First-principles data

CuNbO<sub>3</sub> (space group P2<sub>1</sub>/c) / GW (G₀W₀@r2SCAN) / calculated E<sub>g</sub>^dir: 1.334 eV / median optical excitation energy: 4.654 eV [expt.: CuNbO3 (C2/m): smallest direct gap 2.09 eV (powder, diffuse reflectance)]
C10H8BrN3O2 (space group P21/m), -1% biaxial strain in the (001) plane / TPSSh / calculated E<sub>g</sub>^dir: 3.137 eV
kesterite-type Cu<sub>2</sub>HgSnS<sub>4</sub> / HSE12s / calculated E<sub>g</sub>^dir: 0.867 eV [expt.: Cu2HgSnS4 (I-42m): band gap 0.83 eV (powder, UV/Vis/NIR diffuse reflectance)]
ordered Ga<sub>0.5</sub>Sc<sub>0.5</sub>N (space group P-3m1), on the lattice of GaAlN2 / HSE06+D3 / calculated E<sub>g</sub>^dir: 3.650 eV
Hf<sub>4</sub>Rh<sub>4</sub>Sb<sub>3</sub>As (space group P-43m), on the lattice of Ti4Rh4Sb3As / PBEsol / calculated E<sub>g</sub>^dir: 1.306 eV
Fr<sub>2</sub>AsOF<sub>5</sub> (space group I4mm), at 4.5 GPa / r2SCAN / calculated E<sub>g</sub>^dir: 4.074 eV
Mg<sub>2</sub>Hg<sub>2</sub>ZnTe<sub>5</sub> (space group I-4m2), +1% biaxial strain in the (001) plane / r2SCAN / calculated E<sub>g</sub>^dir: 0.893 eV
C<sub>2</sub>H<sub>12</sub>Ga<sub>2</sub>N<sub>2</sub> (space group P2<sub>1</sub>/c), at 1 GPa / r2SCAN+D4 / calculated E<sub>g</sub>^dir: 5.186 eV
MgTe (magnesium telluride) (space group P-3m1) / HSE06+D3 / calculated E<sub>g</sub>^dir: 2.823 eV [expt.: MgTe (F-43m): band gap 3.5 eV (quoted in the Experimental column of Table 1)]
stannite-type copper zinc silicon sulfide, -0.8% biaxial strain in the (110) plane / HSE06 / calculated E<sub>g</sub>^dir: 2.535 eV / E(ε) − E(0): 1.053 meV/atom / mean in-plane stress (negative in compression): -0.697 GPa [expt.: unstrained Cu2ZnSiS4 (wurtz-stannite, Pmn21): smallest direct gap 3.32 eV (300 K)]
C<sub>8</sub>H<sub>18</sub>N<sub>4</sub>O<sub>6</sub> (space group P2<sub>1</sub>/c), at 2 GPa / HSE06+D3(BJ) / calculated E<sub>g</sub>^dir: 5.069 eV
Ca<sub>2</sub>GeS<sub>3</sub> (space group C2/c) / HSE06 / calculated E<sub>g</sub>^dir: 2.942 eV / median optical excitation energy: 5.579 eV
C<sub>4</sub>H<sub>6</sub>O<sub>2</sub>Se<sub>2</sub> (space group P-1), on the lattice of C4H6O2S2 / LDA / calculated E<sub>g</sub>^dir: 1.599 eV
NbIrSi (space group F-43m), on the lattice of NbIrGe / HSE06 / calculated E<sub>g</sub>^dir: 1.779 eV / G<sub>VRH</sub>: 93.73 GPa / VRH Young's modulus: 242.3 GPa / C<sub>11</sub>: 291.6 GPa / C<sub>12</sub>: 146.4 GPa / C<sub>44</sub>: 111.2 GPa
CsSbF<sub>4</sub> (cesium tetrafluoroantimonate(III)) (space group C2) / HSE06 / calculated E<sub>g</sub>^dir: 5.678 eV
Ba<sub>2</sub>SrUO<sub>6</sub> (space group Fm-3m) / r2SCAN0 / calculated E<sub>g</sub>^dir: 5.260 eV
C18Br2F10N2S2 (space group P21/c) / HSE12 / calculated E<sub>g</sub>^dir: 3.487 eV
K<sub>2</sub>Fe<sub>2</sub>AlGaH<sub>12</sub> (space group C2) / r2SCAN / calculated E<sub>g</sub>^dir: 1.726 eV
TlLiHgTe<sub>2</sub> (space group I-4m2) / LC-ωPBE / calculated E<sub>g</sub>^dir: 5.742 eV
Bi<sub>3</sub>GaS<sub>3</sub>Te<sub>3</sub> (space group Pm), +2.4% biaxial strain in the (001) plane / r2SCAN+rVV10 / calculated E<sub>g</sub>^dir: 0.786 eV
HfRuI<sub>6</sub> (space group P-31m) / HSE06 / calculated E<sub>g</sub>^dir: 2.402 eV
Cd<sub>2</sub>Zn<sub>5</sub>S<sub>7</sub> (space group R3m) / HSE06 / calculated E<sub>g</sub>^dir: 2.642 eV
anosovite-type tantalum(V) nitride, -1.5% uniaxial strain along [100] / HSE06@PBE / calculated E<sub>g</sub>^dir: 2.696 eV
ZnGa<sub>2</sub>O<sub>4</sub> (zinc gallate) (space group Cmcm) / LDA (VWN) / calculated E<sub>g</sub>^dir: 1.978 eV
LiSb3O4Br2 (space group Amm2), +2% biaxial strain in the (100) plane / PBEsol / calculated E<sub>g</sub>^dir: 2.345 eV
InSiP (space group R3m) / HSE06 / calculated E<sub>g</sub>^dir: 1.548 eV / hole effective mass m<sub>h</sub>* harmonically averaged over directions: 0.245 m_0
C<sub>6</sub>H<sub>6</sub>N<sub>2</sub>O<sub>2</sub>Te (space group P-1), at 1.5 GPa / DSH / calculated E<sub>g</sub>^dir: 3.917 eV
HfTiGe<sub>2</sub>O<sub>8</sub> (space group Imm2) / HSE06 / calculated E<sub>g</sub>^dir: 3.458 eV
InGa<sub>3</sub>Al<sub>3</sub>As<sub>7</sub> (space group R3m), -2.25% biaxial strain in the (0001) plane / r2SCAN / calculated E<sub>g</sub>^dir: 0.927 eV
BaBi2Al2O7 (space group R32), -1% uniaxial strain along [0001] / HSE06 / calculated E<sub>g</sub>^dir: 4.761 eV / E(ε) − E(0): 0.541 meV/atom / σ (uniaxial, tension positive): -0.770 GPa
Y<sub>2</sub>CuAgO<sub>4</sub> (space group P-6m2) / B3PW91 / calculated E<sub>g</sub>^dir: 4.407 eV
zinc-blende gallium nitride, +0.8% uniaxial strain along [110] / HSE06 / calculated E<sub>g</sub>^dir: 2.998 eV / hole effective mass m<sub>h</sub>* harmonically averaged over directions: 0.406 m_0 / E(ε) − E(0): 0.661 meV/atom / σ (uniaxial, tension positive): 2.380 GPa [expt.: unstrained GaN (P63mc): hole mass 0.6 m_e (300 K); unstrained GaN (sphalerite, F-43m): band gap 3.27 eV]